First-principles data

Q: What does GGA-PBEsol give for the (0001) face of Sn2Se3 (tin sesquiselenide) (R-3c) (film thickness 13.0 Å)?
A: The D(E) averaged from about 0.2 eV below to about 0.2 eV above EF is 0.320 states/eV per atom.

Task: estimate the GGA-PBEsol result for ErIr2Si2 (I4/mmm).
Answer: D(E) averaged from about 0.2 eV below to about 0.2 eV above EF 1.120 states/eV per atom, spin polarization around the Fermi energy -75.06 % and largest local magnetic moment (spin contribution) 2.548 μ_B
In the lab, ErIr2Si2 (I4/mmm) shows an ordered moment of 8.76 μB (for Er, neutron diffraction and Mössbauer study).

Task: estimate the SCAN+rVV10 result for SrMnSb2 (P4/nmm) (remark: not the ground state).
Answer: D(E) averaged from about 0.2 eV below to about 0.2 eV above EF 0.579 states/eV per atom, spin polarization around the Fermi energy -18.06 % and largest local magnetic moment (spin contribution) 3.897 μ_B
As measured, SrMnSb2 (orthorhombic Pnma) has an ordered moment of 3.8 μB (for Mn, neutron diffraction).

Q: What does r2SCAN meta-GGA give for the (0 0 1) face of CaNi4Sn6 (I-42m) (film thickness 4.7 Å)?
A: The D(E) averaged from about 0.2 eV below to about 0.2 eV above EF is 0.651 states/eV per atom.

Q: What does SCAN+rVV10 give for the (100) surface of Sr2Pd (I4/mcm) (7.4 Å film)?
A: The D(E) averaged from about 0.2 eV below to about 0.2 eV above EF is 0.463 states/eV per atom.

Q: What does GGA-PBEsol give for the (0 1 0) face of LaScC (Pmmn) (film thickness 13.7 Å)?
A: The D(E) averaged from about 0.2 eV below to about 0.2 eV above EF is 1.016 states/eV per atom.

Task: estimate the BEEF-vdW result for the (0 0 1) face of Zr2Ge (P4/nmm) (film thickness 7.7 Å).
Answer: D(E) averaged from about 0.2 eV below to about 0.2 eV above EF 1.397 states/eV per atom

Q: What does SCAN+rVV10 give for SrIr2Si2 (P4/nmm)?
A: The D(E) averaged from about 0.2 eV below to about 0.2 eV above EF is 0.433 states/eV per atom.

Q: What does r2SCAN meta-GGA give for the (1 0 1) face of Ti3IrCo2 (P4/mmm) (film thickness 8.4 Å)?
A: The D(E) averaged from about 0.2 eV below to about 0.2 eV above EF is 0.613 states/eV per atom, the spin polarization around the Fermi energy is 43.37 % and the largest local magnetic moment (spin contribution) is 1.415 μ_B.

Q: What does HSE06 hybrid DFT give for WTiSiGe3 (C2)?
A: The D(E) averaged from about 0.2 eV below to about 0.2 eV above EF is 0.240 states/eV per atom.

Q: What does r2SCAN meta-GGA give for the (10-10) face of ZrTi5 (P-62m) (film thickness 4.4 Å)?
A: The D(E) averaged from about 0.2 eV below to about 0.2 eV above EF is 1.713 states/eV per atom.

Task: estimate the r2SCAN meta-GGA result for the (1 1 0) face of MgScNi (P4/mmm) (film thickness 9.0 Å).
Answer: D(E) averaged from about 0.2 eV below to about 0.2 eV above EF 0.670 states/eV per atom

Q: What does GGA-PBEsol give for the (1 1 0) face of MgTi4Rh5 (P4/mmm) (film thickness 4.4 Å)?
A: The D(E) averaged from about 0.2 eV below to about 0.2 eV above EF is 0.745 states/eV per atom.

Task: estimate the optB88-vdW result for the (0 0 1) face of MnFe3Ni2 (C2/m) (film thickness 5.2 Å).
Answer: D(E) averaged from about 0.2 eV below to about 0.2 eV above EF 0.916 states/eV per atom, spin polarization around the Fermi energy -47.04 % and largest local magnetic moment (spin contribution) 3.573 μ_B

Q: What does GGA-PBEsol give for the (1 0 0) face of Hf5CN4 (C2/m) (film thickness 18.5 Å)?
A: The D(E) averaged from about 0.2 eV below to about 0.2 eV above EF is 0.285 states/eV per atom.

Task: estimate the DFT-LDA result for the (10-11) face of Au2AgSn4 (R-3m) (film thickness 7.8 Å).
Answer: D(E) averaged from about 0.2 eV below to about 0.2 eV above EF 0.357 states/eV per atom

Task: estimate the WC result for a slab model of the (101) surface of NbPd (film thickness ~9 Å, {111}-oriented with respect to the parent cubic axes).
Answer: D(E) averaged from about 0.2 eV below to about 0.2 eV above EF 0.998 states/eV per atom

Q: What does GGA-PBEsol give for Ag2Cu (Fmmm)?
A: The D(E) averaged from about 0.2 eV below to about 0.2 eV above EF is 0.276 states/eV per atom.

Task: estimate the HISS result for Nb3W2Mo4 (P-3m1) (remark: doubtful).
Answer: D(E) averaged from about 0.2 eV below to about 0.2 eV above EF 0.427 states/eV per atom

Q: What does GGA-PBEsol give for a slab model of the (110) surface of NbPd2 (≈9 Å thick, Nb → Ti substitution at the outermost Nb sites)?
A: The D(E) averaged from about 0.2 eV below to about 0.2 eV above EF is 0.732 states/eV per atom.

Q: What does HSE06 hybrid DFT give for the (1 0 1) face of Ti5Rh4Pt (P4/mmm) (film thickness 11.4 Å)?
A: The D(E) averaged from about 0.2 eV below to about 0.2 eV above EF is 0.428 states/eV per atom.

Task: estimate the WC result for the (1 0 0) face of Au2Cu (Pnma) (film thickness 8.3 Å).
Answer: D(E) averaged from about 0.2 eV below to about 0.2 eV above EF 0.326 states/eV per atom

Task: estimate the r2SCAN meta-GGA result for Fe3PtNi2 (P4/mmm).
Answer: D(E) averaged from about 0.2 eV below to about 0.2 eV above EF 0.685 states/eV per atom, spin polarization around the Fermi energy -58.57 % and largest local magnetic moment (spin contribution) 3.094 μ_B

Q: What does r2SCAN meta-GGA give for YCuBi2 (P4/nmm) (remark: doubtful)?
A: The D(E) averaged from about 0.2 eV below to about 0.2 eV above EF is 0.316 states/eV per atom.

Q: What does DFT-LDA give for Fe5Al2 (R-3m)?
A: The D(E) averaged from about 0.2 eV below to about 0.2 eV above EF is 0.732 states/eV per atom, the spin polarization around the Fermi energy is -26.16 % and the largest local magnetic moment (spin contribution) is 2.316 μ_B.

Task: estimate the r²SCAN+D3(BJ)-ATM+SOC result for a sheet of ZrTe2 (R-3m) (1 layer).
Answer: D(E) averaged from about 0.2 eV below to about 0.2 eV above EF 0.261 states/eV per atom

Task: estimate the HSE06 hybrid DFT result for the (1 0 0) face of Y3Sn7 (Cmmm) (film thickness 4.4 Å) (remark: doubtful).
Answer: D(E) averaged from about 0.2 eV below to about 0.2 eV above EF 0.286 states/eV per atom

Q: What does r2SCAN meta-GGA give for the (1 0 0) face of Ag2CuSbSe4 (I-42m) (film thickness 8.6 Å)?
A: The D(E) averaged from about 0.2 eV below to about 0.2 eV above EF is 0.510 states/eV per atom.

Task: estimate the r2SCAN meta-GGA result for a slab model of the (001) surface of FeAs (iron monoarsenide) (≈9 Å thick, As → P substitution at the outermost As sites).
Answer: D(E) averaged from about 0.2 eV below to about 0.2 eV above EF 0.560 states/eV per atom, spin polarization around the Fermi energy -25.20 % and largest local magnetic moment (spin contribution) 2.358 μ_B

Q: What does rev-vdW-DF2 give for ScCo2BSi (I4mm)?
A: The D(E) averaged from about 0.2 eV below to about 0.2 eV above EF is 0.398 states/eV per atom.

Q: What does r2SCAN meta-GGA give for the (10-10) surface of Sc2ZrN3 (P-3m1) (5.5 Å film)?
A: The D(E) averaged from about 0.2 eV below to about 0.2 eV above EF is 0.252 states/eV per atom.

Q: What does GGA-PBEsol give for the (0 1 0) face of Sr2GdO4 (Pbam) (film thickness 15.1 Å)?
A: The D(E) averaged from about 0.2 eV below to about 0.2 eV above EF is 0.550 states/eV per atom, the spin polarization around the Fermi energy is 99.86 % and the largest local magnetic moment (spin contribution) is 6.616 μ_B.